Computed values

NaEuBO3 in C2/c was studied in r²SCAN (remark: the magnetic order is undecided), where its maximum local magnetic moment equals 6.80 μB, its saturation magnetisation μ_0M_s equals 1.12 T and its energy advantage of parallel spin alignment over the best alternative arrangement equals 1 meV per magnetic atom.

Within PET-OMATPES scaled to r2SCAN+rVV10, in a cluster expansion on structures that the potential relaxed and DFT didn't, Cu2ZnO3 in F222 (pair: Cu Zn) is found to have a DFT-scaled disordering temperature from a machine-learning potential's cluster expansion of 3692 K, an antisite concentration at 1000 K from a DFT-scaled cluster expansion of a machine-learned potential of 0.8 % and an ordering energy ΔE_ord (CE of a machine-learned interatomic potential, with scaling to DFT) of 103 meV atom⁻¹.

Within GGA-PBE, SmAlO3 in R-3c is found to have a cell volume per atom of 10.7 A^3/atom. In the lab, SmAlO3 (Pnma) shows a volume of 10.46 Å³/atom (diffraction).

Within GGA-PBE, Cs2HfS3 in C2/m is found to have a net magnetic moment μ of 0.00 μB/atom.

Ta4Co2N in Fd-3m was studied in r²SCAN, where its density ρ equals 14.75 g cm⁻³, its E_hull (compound itself excluded from the hull) equals -33 meV atom⁻¹, its atomization energy per atom equals 7.18 eV atom⁻¹ and its density of states at the Fermi level equals 0.49 per eV per atom.

Within r²SCAN, Ca2Cu3GaSb in P63/mmc is found to have a net magnetic moment μ of 0.00 μB/atom.

ordered Pd3Cd0.5Zn0.5 in P4/mmm was studied in r²SCAN, where its B0 equals 160 GPa.

Within TASK, Ca5(BO3)3F in Cm is found to have a computed TASK lowest direct band gap minus fundamental band gap of 0.00 eV.